Simulation summary

Formula  Space group  Case  Theory  Result  measured
Bi12Te17  C2/m  no spin  r2SCAN+rVV10  density 6.26 g/cm3; cohesive energy 2.71 eV atom⁻¹; density of states at the Fermi level 0.094 per eV per atom  -
Cu₃AgO₄  P6̄m2  -  r2SCAN  bulk modulus K 154 GPa  -
Th4Ge3Bi  R-3m  (01-18) surface  r2SCAN  ΔE_ads of undissociated NH₃ at the r²SCAN level -1.11 eV  -
SnPt₅Hf  P4/mmm  neutral V_{Pt}, in the platinum-rich limit  LDA  formation energy 1.8 eV  -
SnCs₂GeS₄  P2₁/c  -  HSE06  calculated E_gap 3.5 eV  -
HoLiS₂  R3̄m  -  r2SCAN  modulus of rigidity 32 GPa; Young's modulus E 81 GPa  -
BeGeN₂  Pna2₁  -  HSE06  formation energy -0.7 eV atom⁻¹  -
LuAl(BO3)2  R-3  -  HSE06  calculated direct band gap 7.91 eV; calculated band-gap energy (incl. SOC) 7.76 eV  -
Mo₃Ge₂Si₄  Fmmm  (100) face  r2SCAN  work function 4.2 eV  -
hexagonal rhodium monoboride  -  (101̄2) face, sites: 1  RPA, on RPBE's structures  RPA adsorption energy of O -0.68 eV; E_ads^RPA(OH) -1.02 eV; E_ads(O) − E_ads(OH) (RPA) 0.34 eV  -
ZrMgLi₂O₄  I4̄m2  -  r2SCAN  total magnetic moment per atom 0.0 μB per atom  -
CeAl₂ (cerium dialuminide)  I4₁/amd  -  r2SCAN  volume 25 Å3/atom  CeAl2 (Fd-3m): volume 21.74 Å³/atom (diffraction)